Calculations on In3Ga2BN6 (P3m1) with GFN1-xTB (tight binding) yield an average volume per atom of 13.7 Å³/atom.
With SevenNet-0 (machine-learned potential), we obtain for ordered LaW0.5Mo0.5N3 (Pmm2) (5 GPa) an average volume per atom of 13.1 Å³/atom.
Calculations on Si2CGe (P-4m2) (+2% axial strain in the [110] direction) with GFN1-xTB (tight binding) yield an average volume per atom of 16.4 Å³/atom.
Calculations on antiperovskite La3InN (Pm-3m) with MACE-MPA-0 (machine-learned potential) yield an average volume per atom of 26.8 Å³/atom. In the lab, La3InN (Pm-3m) shows a volume of 26.96 Å³/atom (diffraction).
With PBE+U, we obtain for NiGa2O4 (Imma) an average volume per atom of 10.5 Å³/atom.
With non-SCC DFTB (tight binding), we obtain for α-quartz SiO2 (P3221) an average volume per atom of 12.3 Å³/atom. Experimentally, it has a volume of 12.58 Å³/atom (diffraction).
Calculations on ordered Ge0.75Si0.25 (P3m1) (biaxially strained by -1.5% in the (0001) plane) with GFN1-xTB (tight binding) yield an average volume per atom of 23.2 Å³/atom.
With PBE, we obtain for Ni8GeSi7 (Pm) (+4.5% uniaxial strain along [100]) an average volume per atom of 12.5 Å³/atom.